DFT results

BaAgP (P4/nmm) by r2SCAN+rVV10 → theoretical E_gap 0.00 eV
tetragonal LaSeF by hybrid DFT (HSE06) → theoretical E_gap 1.97 eV [experiment: band gap = 2.3 eV (powder, diffuse reflectance)]
TlCaBr₃ (Cmcm) by hybrid DFT (HSE06) → theoretical E_gap 4.52 eV
otavite (CdCO₃) by DFT (r2SCAN) → theoretical E_gap 3.47 eV
AlSi₃₈BC₃₈N₂ (Pm) by DD-r2SCANH → theoretical E_gap 3.19 eV
TiOCl₂ (Imm2) by DD-r2SCANH → theoretical E_gap 4.17 eV
Pb₇PtI₁₆ (C2/m) by hybrid DFT (HSE06) → theoretical E_gap 1.84 eV
La₂Ru₂Al₃ (I2₁3) by DFT (r2SCAN) → theoretical E_gap 0.00 eV